DFT results

Ga5In3P6AsSb in Cm, #8 by PBE+D3 → calculated band gap 0.00 eV
Zn4SeS3 in P-43m by LDA (VWN) → calculated band gap 1.69 eV
gallium(II) sulfide (GaS) in R-3m, #166, nanosheet, 3-layer stack by HSE06@PBE → calculated band gap 2.66 eV [experiment: GaS (3-layer polytype, R-3m): band gap = 2.55 eV (film, room-temperature photoluminescence)]
2H-lanthanum dibromide in P63/mmc, #194, nanosheet, 2-layer stack by PBEsol → calculated band gap 0.00 eV